We ran PBEsol on the neutral lithium interstitial in monoclinic GeSiN2O (space group P2_1) (30-atom cell) and found that its maximum host-atom displacement is 0.289 angstrom. When a neutral titanium monovacancy in trigonal TiZr2N3 (space group P-3m1) (24-atom cell) is calculated with PBEsol, the electronic DOS in a window of about ±0.4 eV centered on the Fermi energy is 0.320 states/eV per atom. When a 2D form of orthorhombic C (space group Fmmm) (2 layers) is calculated with rVV10, the average nearest-neighbor distance ⟨d_NN⟩ is 1.426 angstrom, the out-of-plane distance between the outermost atoms is 3.429 angstrom and the average interlayer spacing is 3.429 angstrom. When the (311) facet of face-centered cubic Rh (8.0 Å film) is calculated with PBE (remark: doubtful: it includes the strain energy of another functional's geometry), the surface energy is 2.61 J m-2. When a 2D form of rhombohedral GeSb2Se2Te2 (space group R3m) (2 layers) is calculated with r2SCAN+rVV10 (remark: doubtful), the electron affinity (EA) is 5.06 eV. When the (001) facet of tetragonal AgFeAs (space group P4/nmm) (18.3 Å film) is calculated with PBE (remark: doubtful), the work function φ is 3.51 eV. We ran revPBE on the (010) facet of monoclinic ordered In0.75Al0.25P (space group Cm) (4.1 Å film) and found that its electron affinity (EA) is 3.35 eV. When a neutral tungsten monovacancy in hexagonal TaWS2Se2 (space group P-6m2) (24-atom cell) is calculated with vdW-DF-C09, the electronic DOS in a window of about ±0.4 eV centered on the Fermi energy is 0.697 states/eV per atom. We ran LDA on tetragonal NbAs2 (space group I4/mmm) and found that its electronic DOS in a window of about ±0.4 eV centered on the Fermi energy is 0.450 states/eV per atom. When a film with its surfaces parallel to the (100) planes of WNb (about 10 Å thick, with Re for the outermost Nb) is calculated with LDA, the electronic DOS in a window of about ±0.2 eV centered on the Fermi energy is 1.147 states/eV per atom. We ran PET-OMat-S (machine-learned potential) on the (001) facet of pyrite-type PtBi2 (space group Pa-3) (6.8 Å film) and found that its surface energy is 0.46 J m-2. When the (11-20) surface of CoPdNi (space group P3m1) (3.9 Å film) is calculated with r2SCAN, the work function φ is 4.46 eV. When the (110) surface of NbAs (space group I41md) (6.1 Å film) is calculated with LDA, the calculated electronic band gap is 0.00 eV. Experiment gives bulk NbAs (I41md) a band gap of 0 eV (metallic, no gap). When a neutral tin monovacancy in a sheet of Sn2ZrPtS4Se4 (36-atom cell) is calculated with r2SCAN+rVV10, the electron affinity (EA) is 5.30 eV. When Ni3Sn (space group P63/mmc) is calculated with PBEsol, the average volume per atom is 12.4 Å³/atom. In the lab, Ni3Sn (P63/mmc) shows a volume of 12.89 Å³/atom (diffraction). When tin on the germanium site (8-fold site) in hexagonal Co3Ge2 (space group P-6m2) (1 in 12) is calculated with PBE, the unit cell dimension a is 3.943 angstrom, the c is 4.912 angstrom, the ⟨d_NN⟩ (dopant site, 8-fold coordination) is 2.626 angstrom and the change in average atomic volume is 1.564 %. We ran r2SCAN on Te substituting for Sb in ZnSnSb2 (space group I-42d) (1 in 16) (remark: doubtful: the k-mesh, or the interpolation on it, may be too coarse) and found that its unit cell dimension a is 6.393 angstrom and its c is 12.54 angstrom. When the (10-10) facet of rhombohedral ordered Hf0.5Zr0.5C (space group R-3m) (5.7 Å film) is calculated with PBE, the average nearest-neighbor distance ⟨d_NN⟩ is 2.141 angstrom, the z_max − z_min of the slab's atomic positions is 4.389 angstrom and the shortest interatomic contact is 2.127 angstrom. We ran HSE06 on monoclinic ordered Sn0.5Si0.5O2 (space group Pc) and found that its calculated max. energy gap near E_F is 4.669 eV and its calculated energy gap between occupied and unoccupied states is 4.669 eV. When TaNbB2 (space group Amm2) is calculated with PET-OMAD-S (machine-learned potential), the frequency of the lowest Γ-point optical mode (negative values denote imaginary frequencies) is 184.3 cm⁻¹. When the (110) facet of chromatite (CaCrO4) (7.8 Å film) is calculated with PBE (remark: doubtful), the surface energy is 0.40 J m-2. When a 2D form of CdI2-type HfSe2 (2 layers) is calculated with PBE+D3(BJ), the calculated electronic band gap is 0.43 eV. Experimentally, bulk HfSe2 (P-3m1) has a band gap of 1.0 eV (295 K, scanning tunnelling spectroscopy). We ran PBEsol on silver on the indium site in tetragonal Pt5InP (space group P4/mmm) (1 in 4) and found that its unit cell dimension a is 3.927 angstrom, its c is 7.018 angstrom, its ⟨d_NN⟩ (dopant site, 12-fold coordination) is 2.833 angstrom and its change in average atomic volume is -0.493 %. When the (111) facet of L12 PtAu3 (9.3 Å film) is calculated with r2SCAN (remark: doubtful), the electronic DOS in a window of about ±0.2 eV centered on the Fermi energy is 0.425 states/eV per atom.